{"compound": "Hf2Se6Ti", "space_group": "C2/m, no. 12", "system": "two-dimensional (2D) nanosheet, 2 layers", "method": "PBE+D3(BJ)", "remark": "doubtful", "density of states N(E) averaged over approximately E_F ± 0.2 eV [states/eV per atom]": 0.128}
{"compound": "BiNbTe4", "space_group": "Pmn21, no. 31", "method": "DFT-LDA", "remark": "doubtful: it includes the strain energy of another functional's geometry", "ΔH_f [eV/atom]": -0.2}
{"compound": "ZrSe3", "space_group": "P21/m", "method": "PBE+D3(BJ)", "V/N [Å3/atom]": 23, "experiment": "volume 23.74 Å³/atom (diffraction)"}
{"compound": "AlTa", "space_group": "P-6m2, no. 187", "system": "(11-20) facet, 4.4 Å film", "method": "r2SCAN meta-GGA", "E_vac − E_F [eV]": 3.9}